Computed values

At the SevenNet-0 (machine-learned potential) level, Sr$_2$LaTaO$_6$ in C2/m shows a V/N of 15.5 Å³/atom.

At the LDA level, ordered ZnS$_{0.5}$Se$_{0.5}$ in P$\bar{4}$m2 (biaxial ε$_∥$ = +1.6%, (001) plane) shows a V/N of 20.2 Å³/atom.

According to MACE-MPA-0 (machine-learned potential), ordered In$_{0.25}$Ga$_{0.5}$Al$_{0.25}$As in Pmm2 has a V/N of 25.0 Å³/atom.

At the r²SCAN level, Nb2MoSi6 in C222 shows a V/N of 14.1 Å³/atom.

According to r²SCAN, B$_2$NP in Pmn2$_1$ has a V/N of 8.7 Å³/atom.

At the PET-OMat-S (machine-learned potential) level, Ge$_2$Si in P3m1 shows a V/N of 22.6 Å³/atom.

At the PET-OMat-S (machine-learned potential) level, VCo$_3$S$_4$ in P$\bar{4}$3m shows a V/N of 17.7 Å³/atom.

According to WC, CaAgSb in F$\bar{4}$3m has a V/N of 25.3 Å³/atom. When CaAgSb (Pnma) is measured, the volume is 24.75 Å³/atom (diffraction).

According to PET-OMAD-S (machine-learned potential), ordered InAs$_{0.4}$Sb$_{0.6}$ in R3m (biaxial ε$_∥$ = -0.75%, (11$\bar{2}$0) plane) has a V/N of 31.7 Å³/atom.

At the r²SCAN level, Sn3PbO8 in Pm shows a V/N of 12.1 Å³/atom.

According to WC, antiperovskite Li$_3$TeH has a V/N of 14.7 Å³/atom.

According to r2SCANh, aluminum vanadate (AlVO$_4$) in F$\bar{4}$3m has a V/N of 20.8 Å³/atom.

At the optB86b-vdW level, CrIr$_3$ in Pm$\bar{3}$m ([111] axis strained uniaxially by +1%) shows a V/N of 13.9 Å³/atom.

At the SCAN level, SbRh$_3$ in Pm$\bar{3}$m shows a V/N of 15.0 Å³/atom.

According to HSE, ZrNi6Al in P4/mmm has a V/N of 11.8 Å³/atom.

At the PET-OMAD-S (machine-learned potential) level, TiAuIn in F$\bar{4}$3m shows a V/N of 20.3 Å³/atom.